First-principles data

KO (space group Cmce), ε_[100] = +0.75%, uniaxial by DFT-PBEsol => direction-averaged hole mass mh (harmonic mean) 3.772 m0, E(ε) − E(0) 0.140 meV per atom, σ_uniaxial (tensile > 0) 0.413 GPa
CoPSe (space group P21/c), +1.2% biaxial strain parallel to (100) by DFT (r2SCAN) => E(ε) − E(0) 4.531 meV per atom, mean in-plane stress σ∥ (positive = tensile) 4.104 GPa
YGaSnSi (space group P4/mmm), +2% biaxial strain in the (110) plane by hybrid DFT (HSE06) => mean density of states in a window of roughly ±0.2 eV centred on EF 0.318 states/eV per atom, E(ε) − E(0) 8.493 meV per atom, mean in-plane stress σ∥ (positive = tensile) 3.092 GPa
CoPt4Cu3 (space group P3m1) by PET-OMat-S (machine-learned potential) => shear modulus (VRH average) 73.26 GPa, isotropic Young's modulus in the Voigt–Reuss–Hill (VRH) scheme 195.1 GPa, stiffness matrix element C11 332.8 GPa, stiffness matrix element C12 145.6 GPa, stiffness matrix element C13 120.8 GPa, stiffness matrix element C33 301.3 GPa
HfW2S2Se4 (space group P3m1) by DFT (LDA) => mean density of states in a window of roughly ±0.2 eV centred on EF 0.140 states/eV per atom
TiHfS2Se2 (space group P-3m1), +1% biaxial strain parallel to (0001) by MN15-L (remark: doubtful: the gap is so narrow that the bands may be crossed or inverted) => computed bandgap energy 0.10 eV
Cd4ZnSe2Te3 (space group Cm) by DFT (r2SCAN) => direction-averaged hole mass mh (harmonic mean) 0.455 m0
Zn4Cu3Mn (space group P4/mmm) by DFT (LDA) => mean density of states in a window of roughly ±0.2 eV centred on EF 0.354 states/eV per atom, spin polarisation of the electronic states near the Fermi level -15.25 %, maximum site-projected spin moment 2.512 Bohr magnetons, magnetocrystalline anisotropy energy E_MCA (positive favors an easy axis) 0.049 meV per atom, MAE per unit volume (positive for easy-axis anisotropy) 0.632 MJ/m³, orbital part of the moment on the most strongly magnetic element 0.024 Bohr magnetons
Sn6AgPt (space group R-3) by DFT-PBEsol => K0 65 GPa
Cr4W4Ta (space group I4/mmm) by hybrid DFT (HSE06) => V/N 14.1 Å^3/atom
Nb2Ti3S2Se8 (space group P3m1) by r²SCAN+rVV10 => computed bandgap energy 0.00 eV
RuScNa2O6 (space group Fm-3m) by MACE-MPA-0 (machine-learned potential) => V/N 12.5 Å^3/atom
V2Ta (space group Cmmm) by DFT (r2SCAN) => D_calc 10.44 g cm⁻³, average nearest-neighbor distance ⟨dNN⟩ 2.622 Å, cell length a 4.400 Å, b lattice parameter 13.12 Å, lattice parameter c 3.115 Å, average distance from the V site to its 8 nearest neighbors 2.677 Å
Mn2LaSr2O7 (space group I4mm), opposite spins on successive (100) layers by DFT-PBEsol => mean density of states in a window of roughly ±0.4 eV centred on EF 0.141 states/eV per atom, maximum site-projected spin moment 3.116 Bohr magnetons, energy relative to the FM-initialized state 2.15 meV per Mn atom [measured: Mn2LaSr2O7 (bilayer Ruddlesden-Popper, tetragonal, type-A AFM, I4/mmm): ordered moment = 2.63 μB (for Mn, 20 K, single crystal neutron diffraction)]
In6Al2P3As5 (space group R3m) by PET-OMat-S (machine-learned potential) => K0 56 GPa
Zn2SSe (space group Cm), ε_[100] = -0.5%, uniaxial by Stillinger-Weber (force field) => E(ε) − E(0) 0.133 meV per atom, σ_uniaxial (tensile > 0) -0.390 GPa
VAg3F7 (space group Cm), with the lattice vectors of Ag3MnF7 by DFT-PBEsol => average nearest-neighbor distance ⟨dNN⟩ 1.968 Å, average distance from the V site to its 6 nearest neighbors 1.849 Å
Cu3Pd2Ni2Co (space group P4mm) by PET-OMat-S (machine-learned potential) (remark: without LO-TO splitting) => ω_max(Γ) 256 1/cm
SnBa5S6 (space group C2/m) by PET-OMat-S (machine-learned potential) => K0 41 GPa
Y7Ni2TeSe (space group Imm2), +1% uniaxial strain along [001] by DFT (r2SCAN) => V/N 25.8 Å^3/atom
Co2PdNi6 (space group C2/m) by MACE-MPA-0 (machine-learned potential) => formation energy 0.02 eV per atom
Fe5Ge7 (space group I4mm) by DFT (r2SCAN) (remark: doubtful) => V/N 14.7 Å^3/atom
SnInBa2As (space group P21/m) by MACE-MPA-0 (machine-learned potential) => shear modulus (VRH average) 16.22 GPa, isotropic Young's modulus in the Voigt–Reuss–Hill (VRH) scheme 40.45 GPa, polycrystalline Poisson's ratio ν (Hill average) 0.247, longitudinal sound velocity vl (polycrystalline) 2.979 km s⁻¹, isotropic aggregate VS 1.727 km s⁻¹, θD^el 173.4 K
SnY4Te4 (space group C2/m), -0.75% biaxial strain parallel to (100) by DFT (r2SCAN) => cell length a 14.68 Å, b lattice parameter 4.348 Å, lattice parameter c 10.68 Å, D_calc 5.530 g cm⁻³, average nearest-neighbor distance ⟨dNN⟩ 3.073 Å, d_min(Y–first shell) 3.051 Å
PtGe2 (space group Pnnm) by DFT-PBEsol => θD^el 297.3 K
Hg3SSe2 (space group P3m1), under uniaxial strain of +2% in the [0001] direction, other dimensions fixed by MACE-MPA-0 (machine-learned potential) => E(ε) − E(0) 2.595 meV per atom, σ_uniaxial (tensile > 0) 1.391 GPa
SrMg2Sb2O8 (space group R-3), +2.25% biaxial strain in the (0001) plane by PET-MAD-S 1.6 (machine-learned potential) => V/N 13.7 Å^3/atom
SnGe11 (space group C222), under biaxial strain of -1.5% in the (010) plane, other dimensions fixed by DFT-PBEsol => mean density of states in a window of roughly ±0.4 eV centred on EF 0.045 states/eV per atom, E(ε) − E(0) 5.440 meV per atom, mean in-plane stress σ∥ (positive = tensile) -2.446 GPa
In2H2FBr3 (space group P3m1) by HSE06+D3 => D_calc 5.409 g cm⁻³, average nearest-neighbor distance ⟨dNN⟩ 2.404 Å, cell length a 3.588 Å, lattice parameter c 13.50 Å, average distance from the In site to its 3 nearest neighbors 2.072 Å
Fe3TlGe2 (space group P6/mmm) by PET-OMat-S (machine-learned potential) (remark: not the ground state) => stiffness matrix element C44 59.56 GPa, polycrystalline Poisson's ratio ν (Hill average) 0.234, longitudinal sound velocity vl (polycrystalline) 4.752 km s⁻¹, isotropic aggregate VS 2.801 km s⁻¹, θD^el 368.3 K
Pd6AuCu (space group P4/mmm), +1.2% uniaxial strain along [001] by EAM (force field) => E(ε) − E(0) 0.474 meV per atom, σ_uniaxial (tensile > 0) 0.873 GPa
PuSb (space group P4/mmm) by hybrid DFT (HSE06) => mean density of states in a window of roughly ±0.2 eV centred on EF 0.861 states/eV per atom, spin polarisation of the electronic states near the Fermi level 53.89 %, maximum site-projected spin moment 5.164 Bohr magnetons [measured: PuSb (Fm-3m): ordered moment = 0.75 μB (single crystal, for Pu, neutron diffraction)]